Simulation summary

| crystal | space group | system | observed | method | remark | result |
|---|---|---|---|---|---|---|
| tetragonal NiRuZr4 | I422 | - | - | MACE-MPA-0 (machine-learned potential) | - | atomic volume 19.4 Å³ per atom |
| Rh3CuIn4 | P4/mmm | - | - | MS1 | - | electronic DOS in a window of about ±0.2 eV centered on the Fermi energy 0.376 states/eV per atom |
| CoMn | R-3m | - | - | DFT-PBEsol | without LO-TO splitting | highest-frequency Γ mode without LO–TO splitting 284 1/cm |
| tetragonal Cu3LaSi | P4mm | - | - | DFT-r2SCAN | - | density 6.902 g cm⁻³; mean nearest-neighbour distance 2.552 Å; lattice parameter along the a axis 4.163 Å; cell length c 4.965 Å; first-shell ⟨d⟩ at the Cu site 2.394 Å |
| cubic Ir3V | Pm-3m | at 9 GPa | - | MS2 | - | electronic DOS in a window of about ±0.2 eV centered on the Fermi energy 0.458 states/eV per atom; ⟨vF⟩ 5.386 10⁵ m/s |
| tetragonal C3NbTaTi | P4mm | on the lattice of VTaNbC3 | - | r2SCAN+rVV10 | - | electronic DOS in a window of about ±0.4 eV centered on the Fermi energy 0.294 states/eV per atom |
| hexagonal CaSnZn | P6_3mc | - | volume = 23.86 Å³/atom (diffraction) | OFR2 | - | atomic volume 22.9 Å³ per atom |
| W2Mo2Se7S | P1 | - | - | r2SCAN+D3(BJ) | - | heat of formation -0.73 eV per atom |
| tetragonal AlCu2InSe4 | I-4 | - | - | r2SCAN+D3(BJ)-ATM | - | heat of formation -0.64 eV per atom |
| LaLuCu2O2Se2 | P4mm | - | - | DFT-HSE06 | - | calculated minimum direct energy gap 2.129 eV |
| HfZrRuN3 | P3m1 | - | - | DFT-PBEsol | - | softest optical mode frequency at q = 0 (negative if unstable) 114.8 1/cm |
| tetragonal Bi2CsMg4Sb | P4/mmm | - | - | DFT (LDA) | - | orientationally averaged effective hole mass (harmonic average) 0.228 m_e; G_VRH 16.13 GPa; isotropic Young's modulus in the Voigt–Reuss–Hill (VRH) scheme 39.91 GPa; elastic tensor component C11 61.81 GPa; elastic tensor component C12 11.10 GPa |